Calculated properties

Calculations on the (010) face of NbO5Ta (#11) (5.7 Å film) with GGA-PBE yield a calculated smallest valence-to-conduction band gap at the same k-point of 2.446 eV.
Calculations on α-lead difluoride (#62) with PBE+rVV10L yield a calculated smallest valence-to-conduction band gap at the same k-point of 4.495 eV. Measurements on PbF2 (cubic, Fm-3m) find a band gap of 5.0 eV.
With HSE06@PBE, we obtain for a sheet of Ge2CO2 (I-4m2) (1 layer) a calculated smallest valence-to-conduction band gap at the same k-point of 3.055 eV.
Calculations on a sheet of gallium(II) sulfide (GaS) (#166) (2 layers) with PBE+D3(BJ) yield a calculated smallest valence-to-conduction band gap at the same k-point of 2.021 eV. In experiments on GaS (3-layer polytype, R-3m), the band gap is 2.55 eV (film, room-temperature photoluminescence).